DFT results

| formula | symmetry | functional | result | experiment |
|---|---|---|---|---|
| SbSi2TaO8 | I-4m2 | PBE | density 5.860 g/cm^3; mean NN distance 1.739 angstrom; unit-cell parameter a 6.777 angstrom; length of lattice vector c 6.008 angstrom; mean distance between the antimony site and the 8 closest atoms 2.336 angstrom | - |
| Al5GaSb6 | Pm | PBEsol | density 4.428 g/cm^3; mean NN distance 2.663 angstrom; unit-cell parameter a 7.540 angstrom; unit cell dimension b 4.361 angstrom; length of lattice vector c 10.67 angstrom; β (conventional cell) 90.06 degrees | - |
| Al10WTi | P312 | PBE | density 4.380 g/cm^3; mean NN distance 2.776 angstrom; unit-cell parameter a 4.935 angstrom; length of lattice vector c 9.013 angstrom; mean distance between the titanium site and the 12 closest atoms 2.829 angstrom | - |
| hcp Ti | - | PBEsol | density 4.752 g/cm^3; mean NN distance 2.841 angstrom; unit-cell parameter a 2.901 angstrom; length of lattice vector c 4.590 angstrom; mean distance between the titanium site and the 12 closest atoms 2.871 angstrom | density 4.5 g/cm³ (298 K), a = 2.951, c = 4.683 Å (polycrystal, X-ray diffraction) |